Q: What does TASK give for ordered HgIn₀.₅Al₀.₅I₂ (space group P1) (biaxially strained by +2.25% in the (001) plane)?
A: The computed minimum direct band gap is 2.844 eV.

Task: estimate the B1WC result for ordered HgS₀.₇₅Te₀.₂₅ (space group P4̄m2) (remark: doubtful: the k-mesh, or the interpolation on it, may be too coarse).
Answer: computed minimum direct band gap 0.422 eV

Task: estimate the MVS result for ZnBiAsSe (space group R3m) (lattice fixed to that of ZnInAsSe).
Answer: computed minimum direct band gap 0.932 eV

Q: What does r²SCANh give for Y₂In₂GaN₅ (space group R3̄m) (biaxially strained by -1.5% in the (101̄0) plane)?
A: The computed minimum direct band gap is 2.580 eV, the elastic strain energy is 5.694 meV atom⁻¹ and the mean in-plane stress σ∥ (positive = tensile) is -5.048 GPa.

Task: estimate the r²SCAN+D4 result for NaAlS2 (space group R-3m) (on the lattice of AgAlS2).
Answer: computed minimum direct band gap 2.194 eV

Task: estimate the mBEEF result for ordered Ge₀.₂Si₀.₈C (space group I4̄m2).
Answer: computed minimum direct band gap 2.043 eV

Task: estimate the GGA-PBEsol result for AgBr (silver bromide) (space group P4₂/mnm).
Answer: computed minimum direct band gap 0.927 eV
Experimentally, AgBr (phase not stated) has a smallest direct gap of 4.44 eV (4.2 K, exciton peak plus binding energy, optical absorption).

Q: What does HSE06 hybrid DFT give for CsAlS2 (space group C2/c)?
A: The computed minimum direct band gap is 4.567 eV.

Q: What does DFT-LDA give for ordered PbSe₀.₅Te₀.₅ (space group Pmm2) (uniaxial strain ε = +1.6% along [010]) (remark: doubtful: the gap is so narrow that the bands may be crossed or inverted)?
A: The computed minimum direct band gap is 0.030 eV.
In experiments on unstrained PbSe0.5Te0.5 (alloy, Fm-3m), the band gap is 0.3 eV (300 K, optical gap).

Task: estimate the DD-RSH-CAM result for RbMgH₂F (space group P4/mmm) (uniaxial [110] strain of +2.25%, laterally clamped).
Answer: computed minimum direct band gap 6.696 eV

Task: estimate the HSE06+D3(BJ) result for HfSn₂S₃Se₃ (space group R3) (lattice fixed to that of TiSn₂S₃Se₃).
Answer: computed minimum direct band gap 1.587 eV

Q: What does PBEsol+D3(BJ) give for PbZn₃Se₂Te₂ (space group Cm) (lattice fixed to that of CdZn₃Se₂Te₂)?
A: The computed minimum direct band gap is 0.707 eV.

Q: What does HSE06 hybrid DFT give for zinc-blende ZnS (space group F4̄3m) (+1.6% biaxial strain in (110), no Poisson relaxation)?
A: The computed minimum direct band gap is 3.110 eV, the elastic strain energy is 4.719 meV atom⁻¹ and the mean in-plane stress σ∥ (positive = tensile) is 2.648 GPa.
Measurements on unstrained ZnS (β, F-43m) find a band gap of 3.6 eV (0 K).

Task: estimate the HSE06 hybrid DFT result for KLaIn2Br6 (space group R3) (on the lattice of KYIn2Br6).
Answer: computed minimum direct band gap 4.110 eV

Task: estimate the HISS result for GaN (gallium nitride) ([112̄0]–[11̄00] shear strain: +2.25%).
Answer: computed minimum direct band gap 3.982 eV
In the lab, unstrained GaN (P63mc) shows a band gap of 3.42 eV (direct).

Task: estimate the HSE06 hybrid DFT result for ZnTe (space group F-43m) (+3% shear strain between [001] and [110]).
Answer: computed minimum direct band gap 2.137 eV
Experimentally, unstrained ZnTe (sphalerite, F-43m) has a band gap of 2.25 eV (at Γ).